Simulation summary

When intermetallic TiMoRhCo (space group Pmmm) (under 7.5 GPa pressure) is calculated with DFT (PBE), the cell length a is 3.706 Å, the cell length b is 3.660 Å, the lattice constant c is 3.971 Å, the ρ_calc is 9.425 g/cc, the mean nearest-neighbour (NN) spacing is 2.604 Å and the average distance from the Ti site to its 12 nearest neighbors is 2.673 Å.
We ran PBE+D3(BJ) on AuO2 (gold dioxide) (space group Cmcm) (-1.6% uniaxial strain parallel to [100]) and found that its DOS near E_F (about ±0.2 eV) is 0.773 states/eV per atom, its elastic strain energy is 3.468 meV per atom and its uniaxial stress (+ tensile, − compressive) is -5.000 GPa.
When SnCd2S3 (space group I4/mmm) is calculated with DFT-LDA (remark: doubtful), the DOS near E_F (about ±0.2 eV) is 0.134 states/eV per atom.
In the lab, Cu2PbO2 (C2/c) shows a volume of 15.08 Å³/atom (diffraction). When the copper lead oxide Cu2PbO2 (space group C2/c) is calculated with SCAN, the cell volume per atom is 15 Å³/atom.
We ran PBE+D3(BJ) on V2Sn3S8Se2 (space group P3m1) (biaxial ε_∥ = +1.5%, (0001) plane) and found that its DOS near E_F (about ±0.4 eV) is 0.448 states/eV per atom, its DOS spin polarization near E_F is 73.78 %, its maximum spin magnetic moment on a single atom is 1.298 μ_B, its elastic strain energy is 3.519 meV per atom and its average in-plane normal stress (+ tensile, − compressive) is 1.738 GPa.
In experiments on unstrained GaP (F-43m), the volume is 20.24 Å³/atom (diffraction). When wurtzite gallium phosphide (-0.8% uniaxial strain parallel to [0001]) is calculated with BLYP+D3, the cell volume per atom is 21 Å³/atom.
When ordered CoGe0.25Si0.75 (space group P21) (under 10 GPa pressure) is calculated with SevenNet-l3i5 (machine-learned potential), the cell volume per atom is 11 Å³/atom.
In the lab, GaAl2N3 (alloy, P63mc) shows a band gap of 4.87 eV (film, optical transmittance and reflectance). We ran DFT (PBEsol) on the gallium aluminum nitride GaAl2N3 (space group P3m1) (uniaxial [0001] strain of +3%, laterally clamped) and found that its calculated direct gap E_g,dir is 2.623 eV.
We ran DFT-LDA on TaMoS2Se2 (space group P-6m2) and found that its DOS near E_F (about ±0.2 eV) is 0.438 states/eV per atom.
When the sodium lanthanum zirconium oxide NaLaZr2O6 (space group P4/mmm) is calculated with r2SCAN meta-GGA, the formation enthalpy is -3.4 eV/atom.
We ran DFT (PBEsol) on LiPOS (space group P3m1) and found that its cell volume per atom is 13 Å³/atom.
When the tin titanium nitride SnTi5N8 (space group R-3m) (cell parameters taken from SnGe5N8) is calculated with DFT (PBE), the directional harmonic mean hole mass ⟨1/m_h*⟩⁻¹ is 0.573 m_e.
When HfTaN2 (space group P-6m2) is calculated with DFT (PBE), the DOS near E_F (about ±0.2 eV) is 0.324 states/eV per atom and the average electron speed at the Fermi level is 4.917 10⁵ m/s.
We ran PBE+D3(BJ) on GaSBr (space group Pmmn) (-1.2% uniaxial strain parallel to [010]) and found that its static dielectric constant is 35.
When a 2D sheet of Hf2ZrS2Se4 is calculated with DFT (PBEsol), the ionisation energy is 5.7 eV.
We ran DFT (PBE) on Ru2BSb (space group P21) and found that its ρ_calc is 9.060 g/cc, its mean nearest-neighbour (NN) spacing is 2.263 Å, its cell length a is 4.297 Å, its cell length b is 5.088 Å, its lattice constant c is 5.612 Å and its β (conventional cell) is 90.73 degrees.